formula	space group	system	theory	remark	result	lab value
HfZrTi2O8	C222	+1.5% biaxial strain in the (001) plane, other dimensions held	B3LYP	-	theoretical energy band gap 3.99 eV	-
Ba₃O₉SnTi₂	Amm2	-	rigid-ion Morse (force field)	doubtful	isotropic shear modulus μ (Hill approximation) 90.63 GPa; VRH Young's modulus 228.5 GPa; Poisson's ratio (Voigt–Reuss–Hill average) 0.261; isotropic aggregate V_P 6.593 km/s; shear sound speed (polycrystalline) 3.751 km/s; elastic Debye temperature θ_D 524.7 K	-
ordered Ba₀.₂Sr₀.₈MnO₃	R3̄m	-	PBE+U	-	lattice parameter a 5.522 Å; unit-cell edge length c 33.77 Å	-
Mg2WGeO6	R3	-	r²SCAN	doubtful: it includes the strain energy of another functional's geometry	formation energy from the elements -2.28 eV atom⁻¹	-
BGa₂N₃	R3	-	r2SCAN+D3(BJ)	doubtful: it includes the strain energy of another functional's geometry	formation energy from the elements -0.59 eV atom⁻¹	-
ordered Hf₀.₅Zr₀.₅GeO₄	Pm	-	GGA-PBE	-	density ρ 6.301 g/cm³; average distance from each atom to its closest neighbor 1.851 Å; lattice parameter a 5.618 Å; b-axis length 3.718 Å; unit-cell edge length c 7.020 Å; lattice parameter β (conventional cell) 102.6 °	-
HfO₃Sr	P4/mbm	-	HSE06@PBE	-	theoretical energy band gap 5.52 eV	HfO3Sr (cubic perovskite, Pm-3m): band gap = 6.1 eV
BiSb₃Se₄Te₂	Pm	(001) plane strained biaxially by +2.4%	GW (G₀W₀@PBE)	-	theoretical min. direct gap 0.372 eV	-
ordered Ge₀.₇₅Si₀.₂₅	P4̄m2	-	HSEsol	-	theoretical energy band gap 0.88 eV	-
MnSe	R3̄m	external pressure of 4 GPa	HSE	-	net magnetization 0.00 Bohr magnetons per atom	-
zinc-blende GaAs	F-43m	-	GW (G₀W₀@PBEsol)	-	theoretical min. direct gap 1.294 eV	band gap = 1.42 eV (cubic, direct)
Al2AsSb	P3m1	-2% biaxial strain in the (0001) plane	GGA-PBEsol	-	V/N 25.2 A^3/atom	-
S₂Se₆TaW₃	P3m1	-	PBE+D3(BJ)	-	V/N 19.5 A^3/atom	-
ordered MoS₁.₅Se₀.₅	Pmn2₁	-	DFT-LDA	doubtful: it includes the strain energy of another functional's geometry	formation energy from the elements -0.99 eV atom⁻¹	-
Ag₃Sn₂Zn₃	Pmm2	[010]–[001] shear strain: +2.25%	PET-MAD-S 1.6 (machine-learned potential)	doubtful: it relaxed to a cell whose proportions differ from the given one's by over 8%	E(ε) − E(0) -0.144 meV/atom; stress in shear -0.081 GPa	-
CuGaSi	P4/nmm	-	DFT-LDA	without LO-TO splitting	highest phonon wavenumber at q = 0 (without LO–TO splitting) 329 cm⁻¹	-
ordered Sr₀.₅Ca₀.₅RuO₃	P4/mmm	external pressure of 8 GPa	GGA-PBEsol	-	relative volume variation -3.725 %	-
cubic BaZrO3	Pm-3m	started as R3m	GGA-PBEsol	-	V/N 14.6 A^3/atom	volume = 14.73 Å³/atom (diffraction)
CdPbTe₂	P3m1	-	GGA-PBEsol	without LO-TO splitting	highest phonon wavenumber at q = 0 (without LO–TO splitting) 143 cm⁻¹	-
L12 GeNi₃	-	-	GGA-PBE	-	average v_F 1.579 10⁵ m/s; intraband plasma frequency ω_p (isotropic average) 1.698 eV; ρ_0λ averaged over transport directions 26.69 10⁻¹⁶ Ω m²	-
GaGeV₆	Pm3̄	-	SevenNet-0 (machine-learned potential)	-	V/N 13.6 A^3/atom	-
AlGaNP	P3m1	+1.2% uniaxial deformation along [112̄0]	GGA-PBE	-	V/N 16.2 A^3/atom	-
Y2GeSiO7	Cm	+1% biaxial strain in the (010) plane, other dimensions held	SevenNet-l3i5 (machine-learned potential)	-	E(ε) − E(0) 2.632 meV/atom; half-trace of the in-plane stress tensor (compression negative) 2.969 GPa	-
Ge3N4	P31c	-0.75% uniaxial strain along [1-100]	GGA-PBEsol	-	average transverse strain 0.201 %	-